zinc-blende GaSb, biaxially strained by -2% in the (001) plane
functional: DFT-r2SCAN
volume: 28 Å³ per atom

A15 V3Si (space group Pm-3n)
functional: optB86b-vdW
volume: 13 Å³ per atom
experimental value: volume 13.03 Å³/atom (diffraction)

SiSn (space group P63mc), biaxially strained by +2.25% in the (0001) plane
functional: AM05
volume: 28 Å³ per atom

Mo2SiP (space group P-6m2)
functional: DFT-r2SCAN
volume: 15 Å³ per atom

GaAl2N3 (space group P3m1)
functional: DFT-PBE
volume: 11 Å³ per atom

HfCl2 (space group Fm-3m)
functional: DFT-PBEsol
volume: 19 Å³ per atom

C15 Au2Bi, at p = 6 GPa
functional: DFT (LDA)
volume: 20 Å³ per atom
experimental value: Au2Bi (Fd-3m) at ambient pressure: volume 20.87 Å³/atom (diffraction)

GeC (space group R-3m), +1% strain applied along the [1-100] axis
functional: GFN1-xTB (tight binding)
volume: 13 Å³ per atom

beta-cristobalite SiO2 (space group I-42d), -1% strain applied along the [001] axis
functional: Vashishta (force field)
volume: 14 Å³ per atom
experimental value: unstrained SiO2 (P3121): volume 12.58 Å³/atom (diffraction)

Hg3Sb2 (space group P-3m1)
functional: DFT-PBEsol
remark: doubtful
volume: 27 Å³ per atom

wurtzite ZnO (space group P63mc), at p = 4 GPa
functional: PET-OMat-S (machine-learned potential)
volume: 12 Å³ per atom
experimental value: ZnO (P63mc) at ambient pressure: volume 11.90 Å³/atom (293 K, diffraction)

LiNbO2 (space group P63/mmc), -1.5% biaxial strain in the (0001) plane
functional: DFT (LDA)
volume: 9 Å³ per atom
experimental value: unstrained LiNbO2 (P63/mmc): volume 9.66 Å³/atom (diffraction)